Computed values

compound  symmetry  system  theory  remark  result  observed
Sc3S4  P6_3/m, hexagonal  -  r2SCAN  the magnetic order is undecided  largest atom-resolved magnetic moment 0.06 Bohr magnetons; magnetization 0.02 T; absolute DOS spin polarization at EF 49 %; E(lowest non-FM order) − E(FM) 1 meV per magnetic atom  -
BaLaAgSe3  Cmcm  -  r2SCAN+rVV10  -  modulus of elasticity in shear 20 GPa; Young modulus 52 GPa  -
tricarbon disulfide (C3S2)  Cmce, orthorhombic  (101) facet  r2SCAN+rVV10  -  γ_surf 0.12 J/m2  -
CdMgTe2  P-4m2, tetragonal  sodium substitutional on cadmium  the study of a defect (r2SCAN+rVV10, against HSE06's band edges, with one trapped carrier's self-interaction removed)  -  mid-gap defect formation energy in the most favourable chemical-potential limit 0.49 eV  -
Ba2KO(001) surface  Cmme, orthorhombic  -  r2SCAN  on (001), next to Ba  activation barrier Ea for dissociative adsorption of NH3(g) calculated with the r2SCAN functional 0.53 eV; NH3 dissociation barrier relative to the adsorbed molecule at the r2SCAN level 1.05 eV; DFT-r2SCAN transition-state energy for bond cleavage in NH3 0.532 eV  -
Na5H7Se4O18  P-1  -  r2SCAN  -  cell volume per atom 11.8 Å³/atom  volume 11.94 Å³/atom (diffraction)
LiRu3Al4  Pmmm  (112) surface  LDA  -  WF 4.56 eV  -
Ga5CuO8  F-43m, cubic  -  r2SCAN+rVV10  -  E_form -1.90 eV/atom  -
PdBa2Si  R3m, rhombohedral  -  r2SCAN+rVV10  -  magnetic moment per atom 0.00 μB/atom  -
AuSb  Pmma  -  r2SCAN+rVV10  relaxed again into space group Cmmm  average energy of a set of vacancies 0.93 eV  -
Mn6FeZnN2  P4/mmm  -  r2SCAN  -  E_form -0.31 eV/atom  -
CuCoSb2  P-3m1, trigonal  -  r2SCAN  -  cell volume per atom 17.9 Å³/atom  -